Cr₅MgTe₈ (F-43m) was studied in MACE-MPA-0 (machine-learned potential) (remark: without LO-TO splitting), where its top zone-centre optical mode equals 253 cm-1. HgCuCs₄As₂ (C2/m) was studied in PET-OMAD-S (machine-learned potential), where its mean atomic volume equals 35.0 Å3/atom. ZnAg₂Ba₂O₂S₂ (I4/mmm) was studied in r2SCAN+D3(BJ), where its hole effective mass (harmonic mean over directions) equals 0.750 m_e. Within hybrid DFT (HSE06), HgCN2 (P21/c) (-0.5% biaxial strain in the (001) plane) is found to have a computed bandgap of 3.03 eV. NaK₂P (P6₃/mmc) was studied in BLYP+D3(BJ), where its Voigt–Reuss–Hill shear modulus equals 14.92 GPa, its aggregate Young's modulus Y (VRH) equals 36.57 GPa, its elastic tensor component C11 equals 45.53 GPa, its elastic tensor component C12 equals 13.01 GPa and its elastic tensor component C13 equals 9.64 GPa. Al₇PAs₆ (R3m) (+2% biaxial strain in the (0001) plane) was studied in DFT (PBEsol), where its mean atomic volume equals 23.2 Å3/atom. Within SevenNet-0 (machine-learned potential), Ni7Al (Fm-3m) is found to have a mean atomic volume of 10.8 Å3/atom. NaNCO (R3m) (-2.4% biaxial strain in the (0001) plane) was studied in SevenNet-0 (machine-learned potential), where its mean atomic volume equals 14.2 Å3/atom. Measurements on unstrained NaNCO (R3m) find a volume of 13.93 Å³/atom (diffraction). Within hybrid DFT (HSE06), Li₂Pd₅Sb (I4/mmm) (remark: doubtful: it includes the strain energy of another functional's geometry) is found to have a formation energy from the elements of -0.55 eV atom⁻¹. Within DFT (PBEsol), In2CoNiSn2 (R3m) is found to have a density of states within about 0.2 eV of the Fermi energy of 0.569 states/eV per atom. Mn₈VW₃ (P3m1) (+2.4% biaxial strain in the (0001) plane) was studied in DFT (r2SCAN), where its strain perpendicular to the (0001) plane equals -2.018 %. ZnIrLaCa (Amm2) (-0.75% uniaxial strain along [001]) was studied in DFT (r2SCAN), where its unit cell dimension a equals 4.148 Å, its b equals 4.183 Å, its c equals 11.30 Å, its D_calc equals 7.398 g cm⁻³, its ⟨d_NN⟩ equals 2.826 Å and its shortest Ca–X distance (X in the first shell) equals 3.076 Å.